{"formula": "WZ GaAs", "xc": "DFT-PBE", "mean atomic volume [Å³ per atom]": 24.0, "experiment": "GaAs (F-43m): volume 22.59 Å³/atom (diffraction)"}
{"formula": "Zr2VWSe8", "case": "two-dimensional (2D) nanosheet, biaxial in-plane strain ε = +1.2%", "xc": "DFT-PBEsol", "remark": "not the ground state", "vacuum work function [eV]": 5.14}
{"formula": "trigonal LaCrTeO6", "sg": "P-31m", "xc": "HSE03", "net magnetic moment μ [μB per atom]": 0.23}
{"formula": "rhombohedral In2GaAlO6", "sg": "R3", "xc": "HSE06@PBE", "calculated band gap Eg [eV]": 3.44}
{"formula": "tetragonal TiSiO4", "sg": "I-4", "xc": "DFT-PBE", "calculated lowest direct bandgap [eV]": 4.213}
{"formula": "monoclinic Fe9CoPt2", "sg": "P2/m", "xc": "PET-OMat-S (machine-learned potential)", "mean atomic volume [Å³ per atom]": 12.6}
{"formula": "hexagonal TiMoGe2", "sg": "P-6m2", "case": "under biaxial strain of +1.6% in the (0001) plane", "xc": "DFT-r2SCAN", "(0001) out-of-plane strain [%]": -1.820}
{"formula": "PbCuS2", "sg": "P4/mmm", "xc": "DFT-PBE", "DOS near EF (about ±0.2 eV) [states/eV per atom]": 0.605, "average electron speed at the Fermi level [10⁵ m/s]": 4.774}
{"formula": "monoclinic ordered In0.75Al0.25N", "sg": "Cm", "case": "under biaxial strain of +0.75% in the (001) plane", "xc": "GFN1-xTB (tight binding)", "mean atomic volume [Å³ per atom]": 16.2}
{"formula": "trigonal BSbO4", "sg": "P3121", "xc": "DFT-r2SCAN", "crystal density [g/cm3]": 4.741, "mean nearest-neighbour (NN) spacing [angstrom]": 1.542, "lattice parameter a [angstrom]": 4.659, "length of lattice vector c [angstrom]": 10.99, "⟨d⟩ from the Sb site to its 4 NNs [angstrom]": 1.885}
{"formula": "tetragonal Cs2PdI6", "sg": "I4/mmm", "xc": "DFT-PBE", "calculated lowest direct bandgap [eV]": 0.828}
{"formula": "δ-AuSn", "sg": "P63/mmc", "case": "-1% uniaxial strain along [11-20]", "xc": "PET-MAD-S 1.6 (machine-learned potential)", "remark": "without LO-TO splitting", "highest optical phonon frequency at Γ [cm-1]": 159}